MACE-MPA-0 (machine-learned potential) predicts that Al$_2$InGaS$_6$ (P$\bar{6}$m2, no. 187) has an elastic tensor component C$_{44}$ of 34.30 GPa and a ν$_{VRH}$ of 0.392.
DFT-PBE gives rock salt NbC (lattice fixed to that of NbN) an elastic tensor component C$_{44}$ of 174.4 GPa. Experiment gives unstrained NbC (rock salt, Fm-3m) a C44 of 150 GPa (single crystal).
PET-OMAD-S (machine-learned potential) gives Pt$_6$AgZn (P4/mmm, no. 123) an elastic tensor component C$_{44}$ of 92.00 GPa.
PET-MAD-S 1.6 (machine-learned potential) gives CdHgS$_2$ (P$\bar{4}$m2, no. 115) an elastic tensor component C$_{44}$ of 19.72 GPa, a ν$_{VRH}$ of 0.397, a longitudinal acoustic velocity (polycrystalline average) of 3.484 km/s, an isotropic aggregate V$_S$ of 1.441 km/s and a Debye temperature Θ$_D$ from the average sound velocity of 164.3 K.
rigid-ion Morse (force field) gives Zn$_2$TiGeO$_6$ (R3, no. 146) an elastic tensor component C$_{44}$ of 103.3 GPa, a ν$_{VRH}$ of 0.279, a longitudinal acoustic velocity (polycrystalline average) of 7.925 km/s, an isotropic aggregate V$_S$ of 4.391 km/s and a Debye temperature Θ$_D$ from the average sound velocity of 681.0 K.
PET-OMat-S (machine-learned potential) predicts that NiHgZn2 (P4/mmm) has an elastic tensor component C$_{44}$ of 2.92 GPa and a ν$_{VRH}$ of 0.406.
SevenNet-l3i5 (machine-learned potential) predicts that BaAlGaO3F2 (P-62c) has an elastic tensor component C$_{44}$ of 55.64 GPa, a ν$_{VRH}$ of 0.299, a longitudinal acoustic velocity (polycrystalline average) of 5.388 km/s, an isotropic aggregate V$_S$ of 2.886 km/s and a Debye temperature Θ$_D$ from the average sound velocity of 401.7 K.
MACE-MPA-0 (machine-learned potential) gives Sr2NbZrO6 (P4/mmm) an elastic tensor component C$_{44}$ of 58.61 GPa.
Tersoff (force field) predicts that SiGe (R3, no. 146) has an elastic tensor component C$_{44}$ of 50.60 GPa.
DFT-PBEsol predicts that In$_2$GaAlSe$_6$ (P$\bar{6}$m2, no. 187) (remark: doubtful) has an elastic tensor component C$_{44}$ of 29.31 GPa, a ν$_{VRH}$ of 0.364, a longitudinal acoustic velocity (polycrystalline average) of 4.072 km/s, an isotropic aggregate V$_S$ of 1.883 km/s and a Debye temperature Θ$_D$ from the average sound velocity of 217.9 K.
MACE-MPA-0+D3(BJ) (machine-learned potential) gives Na$_4$Cl$_3$Br (I4/mmm, no. 139) an elastic tensor component C$_{44}$ of 12.09 GPa, a ν$_{VRH}$ of 0.230, a longitudinal acoustic velocity (polycrystalline average) of 4.178 km/s, an isotropic aggregate V$_S$ of 2.472 km/s and a Debye temperature Θ$_D$ from the average sound velocity of 287.4 K.
DFT-PBEsol predicts that Cs$_2$AgScCl$_6$ (P4/mmm, no. 123) has an elastic tensor component C$_{44}$ of 9.60 GPa, a ν$_{VRH}$ of 0.265, a longitudinal acoustic velocity (polycrystalline average) of 3.312 km/s, an isotropic aggregate V$_S$ of 1.874 km/s and a Debye temperature Θ$_D$ from the average sound velocity of 203.6 K.
DFT (LDA) gives alpha-cristobalite SiO2 (P41212) an elastic tensor component C$_{44}$ of 70.00 GPa. Experiment gives SiO2 (P41212) a C44 of 67.2 GPa (single crystal, Brillouin scattering).
PET-OMAD-S (machine-learned potential) gives NaZn$_2$ (P6/mmm, no. 191) an elastic tensor component C$_{44}$ of 16.03 GPa, a ν$_{VRH}$ of 0.253, a longitudinal acoustic velocity (polycrystalline average) of 3.544 km/s, an isotropic aggregate V$_S$ of 2.039 km/s and a Debye temperature Θ$_D$ from the average sound velocity of 257.9 K.
PET-OMat-S (machine-learned potential) gives Li$_7$VO$_6$ (R3, no. 146) an elastic tensor component C$_{44}$ of 72.06 GPa, a ν$_{VRH}$ of 0.248, a longitudinal acoustic velocity (polycrystalline average) of 8.047 km/s, an isotropic aggregate V$_S$ of 4.657 km/s and a Debye temperature Θ$_D$ from the average sound velocity of 744.1 K.
EAM (force field) gives WMoAl10 (P312) an elastic tensor component C$_{44}$ of 14.71 GPa.
PET-OMat-S (machine-learned potential) predicts that MnFeCo$_2$ (P4/mmm, no. 123) has an elastic tensor component C$_{44}$ of 115.4 GPa, a ν$_{VRH}$ of 0.262, a longitudinal acoustic velocity (polycrystalline average) of 5.872 km/s, an isotropic aggregate V$_S$ of 3.335 km/s and a Debye temperature Θ$_D$ from the average sound velocity of 486.0 K.
GFN1-xTB (tight binding) gives wurtzite BP (P63mc) an elastic tensor component C$_{44}$ of 114.1 GPa, a ν$_{VRH}$ of 0.171, a Vickers hardness H$_V$ from an empirical formula of 20.69 GPa, a longitudinal acoustic velocity (polycrystalline average) of 10.92 km/s, an isotropic aggregate V$_S$ of 6.879 km/s and a Debye temperature Θ$_D$ from the average sound velocity of 985.1 K. In the lab, BP (F-43m) shows a Poisson's ratio of 0.19 and a Debye temperature of 985 K. In the lab, BP (sphalerite, F-43m) shows a Knoop hardness of 3200 kgf/mm².
GFN1-xTB (tight binding) gives Pb$_6$ZnSe$_7$ (R$\bar{3}$m, no. 166) an elastic tensor component C$_{44}$ of 12.77 GPa.
PET-OMat-S+D3(BJ) (machine-learned potential) gives ScBiSe2Te (R3m) an elastic tensor component C$_{44}$ of 20.03 GPa and a ν$_{VRH}$ of 0.271.
DFT-PBE predicts that CsCl-type SrCd has an elastic tensor component C$_{44}$ of 19.58 GPa, a ν$_{VRH}$ of 0.252, a longitudinal acoustic velocity (polycrystalline average) of 2.972 km/s, an isotropic aggregate V$_S$ of 1.711 km/s and a Debye temperature Θ$_D$ from the average sound velocity of 175.0 K.
Stillinger-Weber (force field) predicts that Cd$_2$ZnSeTe$_2$ (P3m1, no. 156) has an elastic tensor component C$_{44}$ of 22.37 GPa, a ν$_{VRH}$ of 0.294, a longitudinal acoustic velocity (polycrystalline average) of 3.783 km/s, an isotropic aggregate V$_S$ of 2.042 km/s and a Debye temperature Θ$_D$ from the average sound velocity of 218.5 K.
PET-MAD-S 1.6 (machine-learned potential) gives Au$_3$InGe$_4$ (P$\bar{3}$m1, no. 164) an elastic tensor component C$_{44}$ of 7.79 GPa.
PW91 predicts that CsCl-type TiRu has an elastic tensor component C$_{44}$ of 84.76 GPa, a ν$_{VRH}$ of 0.287, a longitudinal acoustic velocity (polycrystalline average) of 6.497 km/s, an isotropic aggregate V$_S$ of 3.550 km/s and a Debye temperature Θ$_D$ from the average sound velocity of 481.9 K.